Simulation summary

In the lab, HfO2 (P21/c) shows a volume of 11.53 Å³/atom (diffraction).
Q: What does PBEsol give for rutile hafnium oxide (#136)?
A: The atomic volume is 12 A^3/atom.

Q: What does PET-OMAD-S (machine-learned potential) give for SiSn (R-3m)?
A: The elastic modulus C44 is 24.00 GPa, the isotropic Poisson ratio (VRH) is 0.296, the empirical Vickers hardness estimate is 4.080 GPa, the longitudinal sound speed in the polycrystalline material is 4.535 km/s, the shear sound speed (polycrystalline) is 2.440 km/s and the θD from elastic constants is 270.8 K.

Task: estimate the PBEsol result for CoPd2NiAl4 (I4mm).
Answer: E_f -0.7 eV atom⁻¹

Q: What does BLYP give for CoNi4Si10 (R-3m) (-1.2% biaxial strain in the (0001) plane)?
A: The calculated E_gap is 0.0 eV.

Task: estimate the PBEsol result for rhombohedral Li2TaNbO6 (#146) ((11-20) in-plane biaxial strain of +1.5%).
Answer: atomic volume 11 A^3/atom

Q: What does PBE give for MnP-type zirconium monotelluride (uniaxially strained by +1% along [100])?
A: The longest Zr–X distance (X = first-shell neighbor) is 3.247 Å and the ⟨ε⊥⟩ is -0.404 %.

Task: estimate the LDA (VWN) result for L12 yttrium trialuminide (#221) (remark: doubtful).
Answer: Fermi-surface average of vF 8.061 10⁵ m/s

Task: estimate the SCAN result for orthorhombic Hf2ZrNbO8 (#25) (remark: doubtful).
Answer: density of states within about 0.4 eV of the Fermi energy 0.252 states/eV per atom

Q: What does PET-OMAD-S (machine-learned potential) give for trigonal CdHgSeTe (#156)?
A: The bulk modulus B is 44 GPa.

Q: What does PBE give for high-temperature Ru2Ge3 (remark: doubtful: it includes the strain energy of another functional's geometry)?
A: The E_f is -0.3 eV atom⁻¹.

Q: What does PBE give for tetragonal Al2NP (#115) ((110) in-plane biaxial strain of +1.6%) (remark: without LO-TO splitting)?
A: The highest phonon wavenumber at q = 0 (without LO–TO splitting) is 493 cm⁻¹.

Task: estimate the TPSS result for cubic Laves phase CaPt2.
Answer: atomic volume 19 A^3/atom

Measurements on FeCr2Se4 (monoclinic, NiAs-related, C2/m) find a density of 5.71 g/cm³ (X-ray).
Q: What does r2SCAN give for cubic FeCr2Se4 (#227)?
A: The crystallographic density Dx is 5.455 g/cm³, the average nearest-neighbor distance is 2.459 Å, the cell parameter a is 10.50 Å and the mean Se-site bond distance (CN = 4) is 2.512 Å.

Task: estimate the PBE0@PBE result for NbCl2Br2 (Cm) (at 3 GPa).
Answer: calculated direct band gap 2.449 eV

Task: estimate the PBEsol result for trigonal GeSiC (#156).
Answer: density of states within about 0.2 eV of the Fermi energy 0.180 states/eV per atom

Task: estimate the PBEsol result for monoclinic SiCO4 (#4) ((001) in-plane biaxial strain of -2.4%).
Answer: longest O–X distance (X = first-shell neighbor) 1.639 Å and strain perpendicular to the (001) plane 1.331 %